Simulation summary

SiS2 (P21/c, monoclinic) by MACE-MPA-0+D3(BJ) (machine-learned potential) → average volume per atom 23.2 Å³ per atom; vs measured: SiS2 (I-42d): volume 21.34 Å³/atom (diffraction)